Calculated properties

Crystal, Space group, Case, Theory, Volume per atom [Å³ per atom], lab value
C15 ZrMo2, Fd-3m, -, DFT-PBEsol, 17.8, volume = 18.20 Å³/atom (diffraction)
SrGe2, P6/mmm, -, RPBE, 27.7, SrGe2 (P-3m1): volume = 25.11 Å³/atom (diffraction)
defect chalcopyrite CdIn₂Te₄, -, -, PBE+D4, 35.0, volume = 34.10 Å³/atom (diffraction)
GaAlN2, P4/mmm, +0.75% uniaxial strain along [110], revPBE+D3(BJ), 8.8, -
AlB2-type NbB₂, P6/mmm, +1% biaxial strain in the (11-20) plane, DFT-PBEsol, 9.2, -
KHgAs, P6₃/mmc, -, DFT-PBEsol, 29.5, volume = 29.24 Å³/atom (diffraction)
rock-salt SrSe, Fm-3m, -, SevenNet-l3i5+D3(BJ) (machine-learned potential), 30.1, volume = 30.23 Å³/atom (diffraction)
zinc-blende ZnSe, F-43m, -2.4% uniaxial strain along [001], PET-OMat-S (machine-learned potential), 23.5, unstrained ZnSe (F-43m): volume = 22.55 Å³/atom (diffraction)